| compound | symmetry | case | experiment | functional | remark | result |
|---|---|---|---|---|---|---|
| Zn$_{3}$Pt$_{2}$Ga$_{4}$ | #12 | - | - | DFT (r2SCAN) | - | calculated band gap 0.00 eV |
| HfSi | Cmmm | - | HfSi (Pnma): volume = 16.97 Å³/atom (diffraction) | DFT (r2SCAN) | - | volume 17.5 Å³ per atom |
| GaAlAs$_{2}$ | #156 | - | - | hybrid DFT (HSE06) | - | density 4.462 g/cm³; mean distance to the nearest neighbour 2.458 Å; lattice constant a 4.008 Å; lattice constant c 19.78 Å; mean distance from the As site to its 4 nearest neighbours 2.461 Å |
| Rh3AgCu2Al2 | Pmmm | +1.6% uniaxial strain along [010] | - | LDA (VWN) | - | density of states within about 0.2 eV of the Fermi level 0.378 states/eV per atom |
| Mn4PtPd2Ni3 | P4mm | - | - | DFT (r2SCAN) | without LO-TO splitting | highest zone-center phonon 265 cm⁻¹ |
| La$_{4}$Ti$_{3}$O$_{12}$ | #148 | - | optical gap = 3.9 eV (at an unstated temperature, from a diffuse-reflectance Tauc plot, on a powder) | PBE0 | - | calculated band gap 5.36 eV |
| NaScS2 | P63/mmc | - | - | PET-OMAD-S (machine-learned potential) | - | volume 19.9 Å³ per atom |
| LaCuGa$_{3}$ | #107 | uniaxial [110] strain of +1% | unstrained LaCuGa3 (I4mm): volume = 19.17 Å³/atom (293 K, diffraction) | MACE-MPA-0 (machine-learned potential) | - | volume 19.7 Å³ per atom |
| Ba$_{3}$GeO | #62 | +2.4% [001]/[100] shear strain | unstrained Ba3GeO (orthorhombic inverse perovskite, Pnma): band gap = 0.58 eV (ceramic, 300 K, diffuse reflectance) | DFT (PBEsol) | - | calculated band gap 0.20 eV |
| Nb$_{2}$Ti$_{3}$Si$_{4}$ | #14 | - | - | PET-OMAD-S (machine-learned potential) | - | volume 14.9 Å³ per atom |
| Nb$_{6}$MoPd | #65 | at 12 GPa | - | DFT (r2SCAN) | - | lattice constant a 6.370 Å; lattice constant b 12.72 Å; lattice constant c 3.228 Å; density 9.647 g/cm³; mean distance to the nearest neighbour 2.751 Å; shortest distance from Nb to its first shell of neighbours 2.736 Å |
| Ba2TlVO6 | R-3 | - | - | DFT (PBEsol) | - | calculated band gap 1.47 eV |
| Ti$_{2}$TaMoSe$_{8}$ | #8 | - | - | r2SCAN+rVV10 | - | formation energy -0.96 eV per atom |
| LaY$_{2}$RhPd$_{2}$Ge$_{3}$ | #38 | - | - | DFT (PBEsol) | - | reflectance at 589 nm 51.62 %; refractive index at 589 nm 3.640; extinction coefficient at 589 nm 2.926; refractive index at 193 nm 1.232; extinction coefficient at 193 nm 2.297 |
| Zr$_{4}$TiMoN$_{6}$ | #38 | - | - | DFT (PBEsol) | - | calculated band gap 0.00 eV |
| Pb$_{3}$Cd$_{2}$S$_{2}$Te$_{3}$ | #8 | - | - | PET-OMAD-S (machine-learned potential) | - | bulk modulus 47 GPa |
| La$_{4}$AlSbSe$_{2}$ | #10 | - | - | hybrid DFT (HSE06) | - | calculated band gap 0.00 eV |
| Ta$_{3}$IrNi$_{3}$Si$_{5}$ | #160 | - | - | MACE-MPA-0 (machine-learned potential) | - | volume 15.4 Å³ per atom |
| AgCa$_{2}$GaTe$_{4}$ | #121 | - | - | DFT (r2SCAN) | doubtful: it includes the strain energy of another functional's geometry | formation energy -0.92 eV per atom |
| Sn$_{2}$SeTe | #8 | - | - | DFT (LDA) | - | hole mass (harmonic mean over directions) 0.187 m_e |
| LiNa$_{2}$F$_{6}$ | #150 | - | - | DFT (PBEsol) | doubtful: a missing or small moment may come from starting with too little spin, or none | density of states within about 0.2 eV of the Fermi level 1.810 states/eV per atom |
| GaSbO4 | C2/m | - | - | evGW@r2SCAN | - | calculated smallest direct gap 4.579 eV |
| TaMnCo2 | P4/mmm | spins up-up-down | - | BLYP | doubtful: it includes the strain energy of another functional's geometry | energy relative to the parallel start 53.84 meV per Mn atom |
| Fe4CoGa2 | R-3m | - | - | PBEsol+SOC | - | magnetic moment 1.23 μB per atom |
| thortveitite (Sc2Si2O7) | C2/m | at 5 GPa | Sc2Si2O7 (C2/m) at ambient pressure: volume = 11.47 Å³/atom (diffraction) | DFT (PBEsol) | - | volume 11.2 Å³ per atom |
| NiCo$_{5}$Ge$_{3}$ | #193 | - | - | DFT (PBEsol) | - | density of states within about 0.4 eV of the Fermi level 1.094 states/eV per atom; spin polarisation near the Fermi level -16.97 %; largest spin moment on one atom 0.502 μB |
| C$_{14}$H$_{10}$N$_{4}$O$_{4}$ | #2 | uniaxial [100] strain of -2.4% | - | DFT (r2SCAN) | - | electron effective mass 3.31 electron masses |
| TaNiPt | C2/m | at 1.5 GPa | - | DFT (PBEsol) | - | density of states within about 0.4 eV of the Fermi level 0.504 states/eV per atom |
| Mo4GaC2P | P-6m2 | - | - | PBEsol+DMFT | - | largest lasting moment of a d shell in the paramagnet 0.114 μB; largest instantaneous moment of a d shell 1.754 μB; mass enhancement of the quasiparticles 1.111 |
| Zr2Pt2Se5Te3 | P3m1 | +2.4% biaxial strain in the (0001) plane | - | rev-vdW-DF2 | - | volume 25.4 Å³ per atom |
| V$_{2}$InN | #194 | - | - | SevenNet-0 (machine-learned potential) | - | volume 13.5 Å³ per atom |
| Mn$_{2}$CoAl$_{3}$ | #123 | -1.5% biaxial strain parallel to (001) | - | DFT (PBEsol) | - | magnetic moment 0.76 μB per atom |